DFT results

C3Ge2Si5 (No. 119) by HISS → V/N 13.7 Å³ per atom
PbSSeSn (No. 166) by PET-MAD-S 1.6 (machine-learned potential) → V/N 27.1 Å³ per atom
Pb3SSe2TeZn (No. 38) by r²SCAN → V/N 30.0 Å³ per atom
HIOZr (No. 166) by MACE-MPA-0+D3(BJ) (machine-learned potential) → V/N 15.5 Å³ per atom
LaLuS3 (Pnma) by HSE → V/N 24.4 Å³ per atom
LaCdSi2 (P-3m1) by optPBE-vdW → V/N 23.8 Å³ per atom
CsF5KORbTi (No. 44) by r²SCAN → V/N 21.1 Å³ per atom
ordered CaS0.75Se0.25 (No. 123), at 0.5 GPa by r²SCAN → V/N 23.7 Å³ per atom
AsLaPt (No. 194) by GGA-PBEsol → V/N 21.9 Å³ per atom
LaCuPt2Zn2 (Cccm) by vdW-DF3-opt1 → V/N 17.2 Å³ per atom
SiTi2 (No. 140) by r2SCAN+D3(BJ)+SOC → V/N 15.1 Å³ per atom
Pb2Si3 (No. 12) by GGA-PBEsol → V/N 26.7 Å³ per atom
InS (No. 160), -1.2% (0001) biaxial strain by r2SCAN+D3(BJ) → V/N 26.0 Å³ per atom [observed: unstrained InS (Pnnm): volume 23.29 Å³/atom (diffraction)]
AgSc3Se8Y2 (No. 160) by BEEF-vdW → V/N 27.8 Å³ per atom
ScAl2Si2 (P-3m1) by GGA-PBEsol → V/N 18.1 Å³ per atom
ordered Sn0.5Ge0.5 (No. 24) by LDA → V/N 27.2 Å³ per atom
Ti6C (Cmmm) by revTPSS → V/N 15.3 Å³ per atom
Ni2SbSn (No. 187) by vdW-DF3-opt2 → V/N 16.9 Å³ per atom
O4SbV (No. 141) by r²SCAN → V/N 13.5 Å³ per atom
Al5Sn (No. 65) by HSE → V/N 18.1 Å³ per atom
V2WSi6 (C222) by r²SCAN → V/N 12.8 Å³ per atom
Pt2Si2Y (No. 139) by r²SCAN → V/N 17.1 Å³ per atom
GeNi (No. 198) by HSE → V/N 12.7 Å³ per atom [observed: GeNi (Pnma): volume 13.40 Å³/atom (diffraction)]
Al3Ca3CoCu2Sr3 (No. 8), at 0.5 GPa by PET-OMat-S (machine-learned potential) → V/N 30.1 Å³ per atom
AgGaZn2 (No. 123) by LDA → V/N 14.9 Å³ per atom
CaLa2Zn (P4/mmm), -1.6% biaxial strain in the (100) plane by r2SCAN+SOC → V/N 33.3 Å³ per atom
AgLuSSe (No. 166), +1.5% (11-20) biaxial strain by r²SCAN → V/N 22.7 Å³ per atom
β-cristobalite O2Si (No. 122), -2% strain applied along the [110] axis by GGA-PBEsol → V/N 15.0 Å³ per atom [observed: unstrained O2Si (P3121): volume 12.58 Å³/atom (diffraction)]
AuGa6La (No. 123) by HSE → V/N 19.9 Å³ per atom
Ba2IrO4 (No. 139), -0.5% (110) biaxial strain by PET-MAD-S 1.6 (machine-learned potential) → V/N 15.2 Å³ per atom
TiPdGe (P-62m) by SevenNet-0 (machine-learned potential) → V/N 16.0 Å³ per atom [observed: volume 15.52 Å³/atom (293 K, diffraction)]
Li3N (Pm-3m), +2% uniaxial strain along [001] by PET-MAD-S 1.6 (machine-learned potential) → V/N 14.7 Å³ per atom [observed: unstrained Li3N (P6/mmm): volume 11.36 Å³/atom (diffraction)]